Sm<sub>2</sub>Ir<sub>2</sub>O<sub>7</sub> [Fd-3m] by r²SCAN -> V/N 12 Å³/atom
Ba5In3HfTa3O18 [P-1] by r²SCAN -> V/N 14 Å³/atom
Ir2Pt2Cu [P-3m1] by LDA -> V/N 14 Å³/atom
NaScSnO<sub>4</sub> [P2<sub>1</sub>/c] by r²SCAN -> V/N 12 Å³/atom
K<sub>2</sub>Ag<sub>3</sub>Au<sub>7</sub> [Imm2] by r²SCAN -> V/N 21 Å³/atom
MgNi<sub>4</sub>P<sub>2</sub> [P4<sub>2</sub>/mnm] by r²SCAN -> V/N 12 Å³/atom
BaSrTh<sub>2</sub>Sc<sub>4</sub>Pt<sub>2</sub>Ge<sub>2</sub>N<sub>2</sub> [Pmma] by r²SCAN -> V/N 22 Å³/atom
CsTe<sub>4</sub> [P2<sub>1</sub>/c] by r2SCAN+rVV10 -> V/N 41 Å³/atom
HfV<sub>2</sub>MoO<sub>10</sub> [Pmn2<sub>1</sub>] by r2SCAN+rVV10 -> V/N 17 Å³/atom
Ca<sub>6</sub>Mg<sub>2</sub>As<sub>2</sub>Te<sub>5</sub> [R-3m] by r2SCAN+rVV10 -> V/N 29 Å³/atom
PdSnSi<sub>22</sub>O<sub>48</sub> [C2/m] by r2SCAN0 -> V/N 8 Å³/atom
ScTi<sub>5</sub>N<sub>4</sub> [Pmmm] by r²SCAN -> V/N 12 Å³/atom
inverse spinel NiGa<sub>2</sub>O<sub>4</sub> [Imma] by r²SCAN -> V/N 10 Å³/atom
LiCa2ICl4 [P-1] by r²SCAN -> V/N 31 Å³/atom
Hf<sub>2</sub>Nb<sub>3</sub>Si<sub>4</sub> [Pnma] by r²SCAN -> V/N 16 Å³/atom
HfO<sub>2</sub> [R-3] by r²SCAN -> V/N 12 Å³/atom [experimental value: HfO2 (P21/c): volume = 11.53 Å³/atom (diffraction)]